CdPb3SSe3 (P4mm, no. 99), +1% (001) biaxial strain by r2SCAN meta-GGA => lattice constant a 4.311 Å, c 11.98 Å, density ρ 7.479 g/cm³, mean NN distance 2.882 Å, shortest Cd–neighbor distance in the first coordination shell 2.712 Å, longest Cd bond length in the first coordination shell 3.049 Å
intermetallic CoNi5 (P4/mmm, no. 123) by DFT (PBEsol) => lattice constant a 2.442 Å, c 10.44 Å, density ρ 9.396 g/cm³, mean NN distance 2.442 Å, shortest Co–neighbor distance in the first coordination shell 2.442 Å, longest Co bond length in the first coordination shell 2.444 Å
Ge2N2O (Cmc2_1, no. 36), [100] axis strained uniaxially by -0.75% by HSE06 hybrid DFT => lattice constant a 9.281 Å, length of lattice vector b 5.797 Å, c 5.131 Å, density ρ 4.554 g/cm³, mean NN distance 1.777 Å, shortest O–neighbor distance in the first coordination shell 1.749 Å [observed: Ge2N2O (Cmc21): a = 9.312, b = 5.755, c = 5.105 Å (diffraction, on the paper's own axes)]
BiTeSe3 (P21/m), at 6 GPa by r2SCAN meta-GGA => lattice constant a 6.492 Å, length of lattice vector b 3.836 Å, c 10.54 Å, density ρ 7.260 g/cm³, mean NN distance 2.719 Å, avg. NN distance at the Bi site (5 neighbors) 2.853 Å
MoPt2Se5Te (Cm, no. 8), [010] axis strained uniaxially by +1.5% by r²SCAN+rVV10 => lattice constant a 6.137 Å, length of lattice vector b 11.30 Å, c 6.385 Å, density ρ 7.976 g/cm³, mean NN distance 2.483 Å, shortest Mo–neighbor distance in the first coordination shell 2.384 Å
intermetallic NiPd2CuSn4 (C2/m, no. 12), [001] axis strained uniaxially by +1.2% by r2SCAN meta-GGA => lattice constant a 12.79 Å, length of lattice vector b 4.006 Å, c 7.120 Å, density ρ 8.863 g/cm³, mean NN distance 2.605 Å, shortest Pd–neighbor distance in the first coordination shell 2.606 Å
intermetallic Mn2Co2Al7 (C2/m, no. 12) by r2SCAN meta-GGA => lattice constant a 6.221 Å, length of lattice vector b 7.709 Å, c 6.429 Å, density ρ 4.625 g/cm³, mean NN distance 2.438 Å, lattice angle β of the conventional cell 104.0 deg
1T''-VTe2 (C2/m) by r²SCAN+D3(BJ) => lattice constant a 14.30 Å, length of lattice vector b 3.581 Å, c 9.125 Å, density ρ 6.982 g/cm³, mean NN distance 2.617 Å, lattice angle β of the conventional cell 110.7 deg
cubic O3SrV by DFT (PBEsol) => lattice constant a 3.824 Å, density ρ 5.540 g/cm³, mean NN distance 2.070 Å [observed: a = 3.841 Å (perovskite, powder diffraction)]
C6H8N2 (P2_1/c, no. 14) by r²SCAN+D3(BJ) (remark: doubtful) => lattice constant a 5.470 Å
AlIn2PdRh2Zr3 (Amm2, no. 38) by r2SCAN meta-GGA => lattice constant a 3.434 Å, length of lattice vector b 13.07 Å, c 7.419 Å, density ρ 8.401 g/cm³, mean NN distance 2.672 Å, shortest Al–neighbor distance in the first coordination shell 2.507 Å
AsGa5InSb5 (P3m1, no. 156), [0001] axis strained uniaxially by -1.2% by r2SCAN meta-GGA => lattice constant a 4.346 Å, c 20.96 Å, density ρ 5.556 g/cm³, mean NN distance 2.607 Å, shortest Sb–neighbor distance in the first coordination shell 2.636 Å, longest Sb bond length in the first coordination shell 2.818 Å